Calculated properties

With MACE-MPA-0 (machine-learned potential), we obtain for AlCu₂Ti (P4mm) a V/N of 14.0 Å³/atom. Measurements on AlCu2Ti (Fm-3m) find a volume of 13.66 Å³/atom (diffraction). Calculations on wurtzite BP (P63mc) with PET-OMat-S+D3(BJ) (machine-learned potential) yield a V/N of 11.4 Å³/atom. When BP (F-43m) is measured, the volume is 11.68 Å³/atom (diffraction). Calculations on ordered Sn₀.₂₅Ge₀.₇₅ (R-3m) with HSE yield a V/N of 25.9 Å³/atom. With HSE, we obtain for Ga₂Te₅ (digallium pentatelluride) (I4/m) (+1.5% uniaxial strain along [100]) a V/N of 33.2 Å³/atom. With rSCAN, we obtain for CuTi2As3 (P-4m2) a V/N of 16.0 Å³/atom. Calculations on ordered Mg₀.₂Cd₀.₈Se₀.₆S₀.₄ (C2) with PET-OMAD-S+D3(BJ) (machine-learned potential) yield a V/N of 25.4 Å³/atom. With SevenNet-l3i5 (machine-learned potential), we obtain for Cu₃Nb₂O₈ (P-1) (remark: not the ground state) a V/N of 12.2 Å³/atom. Calculations on Ba₂O₆SeZn (Fm-3m) with HSE yield a V/N of 12.6 Å³/atom. Calculations on PdS₂Ta (R-3m) with PET-OMat-S (machine-learned potential) yield a V/N of 18.1 Å³/atom. Calculations on SrClBr (P21/m) with SevenNet-l3i5 (machine-learned potential) yield a V/N of 34.2 Å³/atom. With HSE, we obtain for In (indium) (Cmcm) a V/N of 26.9 Å³/atom. As measured, In (I4/mmm) has a volume of 26.14 Å³/atom (diffraction). Calculations on NbRhSn (F-43m) (+1.5% uniaxial strain along [111]) with OFR2 yield a V/N of 19.4 Å³/atom. When unstrained NbRhSn (F-43m) is measured, the volume is 19.21 Å³/atom (diffraction). With r²SCAN, we obtain for Au₂CuSbSe₄ (I-4) a V/N of 25.4 Å³/atom. With r²SCAN, we obtain for Na₃S₂Se₂V (Fmm2) a V/N of 23.4 Å³/atom. Calculations on AuNi (Pm-3m) with GGA-PBEsol yield a V/N of 13.6 Å³/atom. With GGA-PBEsol, we obtain for Bi₃Ga₃Se₂Te₄ (P-1) a V/N of 28.1 Å³/atom.